{"compound": "Cr2LiO4", "space_group": "P2/m", "method": "r²SCAN+U", "maximum atomic magnetic moment μ_max [μ_B]": 2.22, "magnetisation μ0M [T]": 0.94, "absolute value of the spin polarization at EF [%]": 100, "min(E_non-FM) − EFM [meV per magnetic atom]": 19}
{"compound": "TaCoIr4", "space_group": "Amm2", "method": "GGA-PBE", "maximum atomic magnetic moment μ_max [μ_B]": 0.96, "magnetisation μ0M [T]": 0.16, "absolute value of the spin polarization at EF [%]": 12, "min(E_non-FM) − EFM [meV per magnetic atom]": 3}
{"compound": "PtCa2", "space_group": "Pa-3", "method": "GGA-PBE", "magnetization M [μ_B/atom]": 0.00}
{"compound": "PtAu", "space_group": "P4/mmm", "method": "r²SCAN", "ΔEf [eV per atom]": 0.02}
{"compound": "Mg2Pa", "space_group": "I4/mmm", "method": "r²SCAN", "ΔEf [eV per atom]": 0.17}
{"compound": "HfSrF6", "space_group": "P-31c", "method": "HSE", "calculated minimum direct energy gap [eV]": 9.45, "theoretical density [g/cc]": 4.16, "E_hull (compound itself excluded from the hull) [meV atom⁻¹]": 23}
{"compound": "In2NF3", "space_group": "I-42d", "method": "HSE", "calculated minimum direct energy gap [eV]": 1.95, "theoretical density [g/cc]": 6.65, "E_hull (compound itself excluded from the hull) [meV atom⁻¹]": 178}
{"compound": "WMnRbBr6", "space_group": "Pmma", "method": "r²SCAN+U+rVV10", "magnetization M [μ_B/atom]": 0.00}
{"compound": "VI2", "space_group": "Pnma", "method": "r²SCAN+rVV10", "ΔEf [eV per atom]": -0.81, "measured": "VI2 (P-3m1): formation enthalpy -251.5 kJ/mol (298 K)"}
{"compound": "Eu(OH)Cl·2H2O", "space_group": "P21", "method": "r²SCAN+rVV10", "cell volume per atom [A^3/atom]": 11.5}
{"compound": "CdRaSiTe4", "space_group": "I222", "method": "HSE06+D3", "calculated VBM–CBM gap [eV]": 1.36}
{"compound": "KCuCl3", "space_group": "P21/c", "method": "GGA-PBE", "cell volume per atom [A^3/atom]": 28.7, "measured": "volume 24.06 Å³/atom (diffraction)"}
{"compound": "Fe3Cu5O6Cl2", "space_group": "I-43m", "method": "r²SCAN", "calculated minimum direct energy gap [eV]": 0.94}
{"compound": "SrHI", "space_group": "P4/nmm", "method": "HSE", "calculated minimum direct energy gap [eV]": 4.45}
{"compound": "Cu2CsClF5", "space_group": "Cc", "method": "a study of an altermagnet's splitting in HSE06 (with r²SCAN's k-mesh correction)", "remark": "from a coarse k-mesh", "mean altermagnetic spin-splitting energy calculated with the HSE06 hybrid functional [eV]": 0.083}
{"compound": "RbAuBr4", "space_group": "P21/c", "method": "r²SCAN", "calculated minimum direct energy gap [eV]": 1.76}
{"compound": "OsLa6NaI12", "space_group": "R-3", "method": "r²SCAN+rVV10", "maximum atomic magnetic moment μ_max [μ_B]": 0.16, "magnetisation μ0M [T]": 0.00}
{"compound": "Li2SiN2", "space_group": "Ibam", "method": "HSE", "calculated minimum direct energy gap [eV]": 5.64, "theoretical density [g/cc]": 2.42}
{"compound": "BiTlI4", "space_group": "P2/c", "method": "r²SCAN+rVV10", "remark": "the crystal is unstable", "energy required to liberate iodine as a solid [eV per I atom]": 0.56}
{"compound": "Fe2Li5O7", "space_group": "C2/c", "method": "r²SCAN+U", "ΔEf [eV per atom]": -1.82}
{"compound": "Sn3As2", "space_group": "R-3m", "method": "r²SCAN", "magnetization M [μ_B/atom]": 0.00}
{"compound": "Cu3CaSi4O12", "space_group": "Im-3", "method": "r²SCAN", "ΔEf [eV per atom]": -2.23}
{"compound": "HgAu2Se2", "space_group": "C2/m", "method": "r²SCAN+rVV10", "calculated VBM–CBM gap [eV]": 0.00}
{"compound": "RuLiO3", "space_group": "R-3", "method": "GGA-PBEsol", "energy width W of the d bands nearest the Fermi level [eV]": 1.76, "t_max (frontier d bands) [eV]": 0.315, "variation in orbital energy among the frontier d orbitals [eV]": 0.06}